In experiments on BaCeO3 (R-3c), the volume is 17.32 Å³/atom (diffraction). rhombohedral barium cerate was studied in DFT-r2SCAN, where its volume per atom equals 17 Å3/atom. Within DFT-r2SCAN, AsCV2 MAX phase is found to have a volume per atom of 12 Å3/atom. Within DFT-r2SCAN, In2Rh3S2 shandite is found to have a volume per atom of 18 Å3/atom. Within DFT-r2SCAN, BaSb2Th in #141 is found to have a volume per atom of 38 Å3/atom. lithium nitrate (LiNO3) in #167 was studied in DFT-r2SCAN, where its volume per atom equals 9 Å3/atom. Within DFT-r2SCAN, Sc5Si3 in #193 is found to have a volume per atom of 20 Å3/atom. Within DFT-r2SCAN, Ge3Te4 in #166 is found to have a volume per atom of 28 Å3/atom. Experiment gives Ni2V2O7 (P21/c) a volume of 11.33 Å³/atom (diffraction). nickel pyrovanadate (Ni2V2O7) in #14 was studied in r²SCAN+U, where its volume per atom equals 11 Å3/atom. When FeSi2 (Cmce) is measured, the volume is 12.54 Å³/atom (diffraction). orthorhombic iron disilicide was studied in DFT-r2SCAN, where its volume per atom equals 12 Å3/atom. Al2Cr3Mn in #99 was studied in DFT-r2SCAN, where its volume per atom equals 14 Å3/atom. Li2O4Rb2Si in #2 was studied in DFT-r2SCAN, where its volume per atom equals 14 Å3/atom. N5Sc4Ti in #12 was studied in DFT-r2SCAN, where its volume per atom equals 11 Å3/atom. Within DFT-HSE06, Ga8As7P in F-43m is found to have a volume per atom of 23 Å3/atom. Measurements on K2Cu(CO3)2 (Fdd2) find a volume of 14.11 Å³/atom (diffraction). K2Cu(CO3)2 in Fdd2 was studied in r²SCAN+U, where its volume per atom equals 14 Å3/atom. Within DFT-r2SCAN, MnSiSm in #129 is found to have a volume per atom of 20 Å3/atom. Within DFT-r2SCAN, Ca2Cd3Sn6 in #63 is found to have a volume per atom of 27 Å3/atom.